r2SCAN meta-GGA gives Ag2CdIn (Pmm2) a bulk modulus of 78 GPa.
r2SCAN+rVV10 predicts that Mg2TeSe (R3m) has a density of 3.58 g/cm³, an energy above competing phases of 38 meV/atom and a cohesive energy of 3.42 eV/atom.
r2SCAN+rVV10 predicts that the (10-1) surface of Ba2Ag2Te3 (C2/m) has an ionization energy of 4.31 eV.
r2SCAN+U predicts that AcFeO3 (Pm-3m) has an energy of formation of -2.84 eV/atom.
r2SCAN meta-GGA gives Zn2Hf5N3 (#166) a net moment of 0.00 μB/atom.
r2SCAN+U predicts that double perovskite Ca2NiWO6 has a bulk modulus of 160 GPa.
a Pourbaix diagram (r2SCAN, with tabulated energies of ions and oxides) gives Ti5Si3C (#193) (pH: 7) a driving force to decompose in water at pH 7 and 1.23 V of 7.74 eV per atom, a share of its atoms other than O and H that dissolve or leave as gas at pH 7 and 1.23 V of 44 % and a volume of the solids with oxygen that it turns into at pH 7 and 1.23 V, over its own of 1.3.
Boltzmann equation in r2SCAN+D4 gives orthorhombic GeS (Pnma) a share of the lattice thermal conductivity that is tunnelling between modes at 300 K by the Boltzmann equation in r2SCAN of 2.00 %, a mean lattice thermal conductivity at 300 K by the Boltzmann equation in r2SCAN of 5.64 W/(m K), a mean width of the phonons, as a share of their frequency, in r2SCAN with dispersion forces at 300 K of 1.2 %, a lattice thermal conductivity in its worst direction at 300 K by the Boltzmann equation in r2SCAN of 1.83 W/(m K) and a ratio of the lattice thermal conductivity in r2SCAN with dispersion forces at 300 K in the best direction to that in the worst of 5.93. Measurements on it find a thermal conductivity of 2 W/(m K) (single crystal, 298 K, approximate).
r2SCAN meta-GGA gives Ti6ON5 (#12) a lowest plasma frequency of any direction of 4.04 eV, a highest plasma frequency of any direction of 5.27 eV, a plasma frequency along a of 5.17 eV, a plasma frequency along b of 5.27 eV, a plasma frequency along c of 4.22 eV and a root-mean-square Fermi velocity of 4.15 10⁵ m/s.
HSE06 hybrid DFT gives Ga2SiSe (#122) a calculated least direct gap of 1.78 eV, a density of 4.38 g/cm³ and an energy above competing phases of 43 meV/atom.
r2SCAN meta-GGA predicts that CaTi3N4 (#166) has a shear modulus of 172 GPa and a Young's modulus of 416 GPa.
HSE06 hybrid DFT predicts that ZnAl2GeN4 (#31) has a calculated band gap of 4.44 eV.
r2SCAN meta-GGA gives ScNb3C4 (#65) a bulk modulus of 276 GPa.
AMSET without the carriers' screening of phonons (r2SCAN's bands fitted to HSE06's, with spin-orbit coupling) gives indium dibromide (InBr2) (#52) a share of polar phonons in the pure crystal's scattering of holes at 600 K of 86 %, a ratio of the best axis's peak power factor with holes at 600 K by AMSET to the worst axis's at that doping of 7.3, a peak power factor with holes at 600 K by AMSET along the best axis of 1.1 μW/(cm K²), a conductivity with 10¹⁹ holes per cm³ at 600 K by AMSET of 1 S/cm and a mobility with 10¹⁹ holes per cm³ at 600 K by AMSET of 0.0 cm²/(V s).
r2SCAN meta-GGA predicts that WNi6Al (#123) has an energy of formation of -0.23 eV/atom.
HSE06 hybrid DFT gives CaZnF4 (I41/a) a calculated band gap of 7.76 eV.
r2SCAN+rVV10 predicts that Mg2CdTeSe2 (#36) has a bulk modulus of 47 GPa.
HSE06 hybrid DFT gives CaHgSn2P4 (#82) a calculated band gap of 1.08 eV.
r2SCAN, for the best-conducting or the mean polarisation gives Sc3AgGa2 (#164) (remark: above a zero of ε1 at 0.81 eV that is too damped to count) an energy of the lowest plasmon for the best-conducting or the mean polarisation of 13.67 eV.
r2SCAN meta-GGA predicts that the (010) HfPS surface (#71) has a surface energy of 0.99 J/m2.
r2SCAN meta-GGA gives Ca4As2O9 (#165) a bulk modulus of 122 GPa.
r2SCAN meta-GGA predicts that BaCu2SnS4 (P3121) has a bulk modulus of 59 GPa.
r2SCAN+U gives Ba2CuSi2O7 (#113) a volume of 15.3 Å³/atom. In experiments on it, the volume is 15.19 Å³/atom (diffraction).
HSE06 hybrid DFT gives ScAsO3 (#160) a net moment of 0.00 μB/atom.